Simulation summary

| compound | space group | system | theory | remark | highest optical phonon frequency at Γ [cm^-1] | experiment |
|---|---|---|---|---|---|---|
| zincblende scandium nitride | - | - | GGA-PBE | without LO-TO splitting | 486 | ScN (Fm-3m): highest zone-centre phonon 340.7 cm⁻¹ (film, spectroscopic ellipsometry) |
| Al3InSb2As2 | Pmm2, no. 25 | - | GGA-PBEsol | without LO-TO splitting | 346 | - |
| Ga5P3As2 | Imm2, no. 44 | - | GGA-PBEsol | without LO-TO splitting | 376 | - |
| Au3CuSn4 | P-3m1, no. 164 | - | r²SCAN | without LO-TO splitting | 209 | - |
| NiCu2 | I4/mmm, no. 139 | ε_biax = +1.6% in the (001) plane | r²SCAN | without LO-TO splitting | 255 | - |
| Mg3Cd2Zn3S8 | Cmm2, no. 35 | - | PET-OMat-S (machine-learned potential) | without LO-TO splitting | 370 | - |
| Ti2SiGe | C2/m, no. 12 | ε_biax = -1% in the (001) plane | GGA-PBEsol | without LO-TO splitting | 362 | - |
| Fe4Pt5Ni7 | P-4m2 | - | EAM (force field) | without LO-TO splitting | 274 | - |
| SnSi4C5 | P3m1, no. 156 | - | SevenNet-l3i5 (machine-learned potential) | without LO-TO splitting | 880 | - |
| PbSn | R-3m | +3% biaxial strain in the (10-10) plane | MACE-MPA-0 (machine-learned potential) | without LO-TO splitting | 65 | - |
| AlGaAs2 | P3m1 | - | GGA-PBE | without LO-TO splitting | 357 | - |
| Al3Cu5 | P2/m, no. 10 | - | SevenNet-0 (machine-learned potential) | without LO-TO splitting | 326 | - |
| trigonal tellurium | - | ε_biax = -0.5% in the (0001) plane | GGA-PBE | without LO-TO splitting | 129 | unstrained Te (P3221): highest zone-centre phonon 142 cm⁻¹ (Raman) |
| CdAuAlO4 | R3m | - | SevenNet-l3i5 (machine-learned potential) | without LO-TO splitting | 635 | - |
| alpha-PbO2-type GeO2 | Pbcn | - | GGA-PBE | without LO-TO splitting | 753 | GeO2 (rutile-type, P42/mnm): highest zone-centre phonon 873 cm⁻¹ (300 K, micro-Raman spectroscopy) |
| WNi | P4/mmm, no. 123 | - | PET-OMat-S (machine-learned potential) | without LO-TO splitting | 218 | - |